Zr4FeN2 in Cmcm, #63, compare: mixture by GGA-PBEsol => volume in PBEsol 14.58 Å³ per atom, formation energy in PBEsol -1.213 eV per atom, largest moment on an atom in PBEsol 0.00 μB
PtSbTe in P213, #198, compare: mixture by GGA-PBEsol => volume in PBEsol 23.34 Å³ per atom, formation energy in PBEsol -0.416 eV per atom
Y4Ga2O9 in P21/c, #14, compare: mixture by GGA-PBEsol => volume in PBEsol 13.84 Å³ per atom, formation energy in PBEsol -3.077 eV per atom
LaSnBi in Cmcm, #63, compare: elements by GGA-PBEsol => volume in PBEsol 30.05 Å³ per atom, formation energy in PBEsol -0.776 eV per atom
In3Se4 in R-3m, #166, compare: mixture by GGA-PBEsol => volume in PBEsol 24.91 Å³ per atom, formation energy in PBEsol -0.499 eV per atom
TiSn2O4 in P42/mbc, #135, compare: mixture by GGA-PBEsol => volume in PBEsol 15.16 Å³ per atom, formation energy in PBEsol -2.089 eV per atom
Ti4N5 in I4/m, #87, compare: mixture by GGA-PBEsol => volume in PBEsol 9.96 Å³ per atom, formation energy in PBEsol -1.649 eV per atom
Sc3SnB in Pm-3m, #221, compare: elements by GGA-PBEsol => volume in PBEsol 19.49 Å³ per atom, formation energy in PBEsol -0.639 eV per atom [experiment: volume 19.10 Å³/atom (diffraction)]
Ta6RhAu in Pm-3, compare: elements by GGA-PBEsol => volume in PBEsol 17.01 Å³ per atom, formation energy in PBEsol -0.208 eV per atom
Zr4SiC3 in P63/mmc, #194, compare: mixture by GGA-PBEsol => volume in PBEsol 14.31 Å³ per atom, formation energy in PBEsol -0.905 eV per atom